Calculated properties

crystal	space group	theory	calculated band gap [eV]	expt.
BeB₂N₂	P3m1, no. 156	HSE06 hybrid DFT	2.03	-
LiSb3O4Br2	Amm2	HSE06 hybrid DFT	2.50	-
PaNiGa	F4̄3m, no. 216	HSE06 hybrid DFT	0.30	-
PdHfS₂	Pnma, no. 62	r2SCAN meta-GGA	0.89	-
CsInCl3	Fm-3m	HSE06 hybrid DFT	2.24	CsInCl3 (charge-ordered distorted double perovskite, I4/m): optical gap 2.9 eV (300 K, optical absorbance in diamond anvil cell)
Na₂CdSiS₄	I4̄, no. 82	HSEsol	3.78	-
BaAg₂C₄	P6/mmm, no. 191	HSE06 hybrid DFT	0.88	-
Na₂AuAs	Cmcm, no. 63	HSEsol	0.68	-
MgS₂O₇	P1, no. 1	HSE06 hybrid DFT	7.62	-
BaRh₂Sb₂	P4/nmm, no. 129	r2SCAN+rVV10	0.00	-
HgPtF₆	R3̄m, no. 166	HSE06 hybrid DFT	2.40	-
LiV₃Os₄	Im3̄m, no. 229	r2SCAN meta-GGA	0.00	-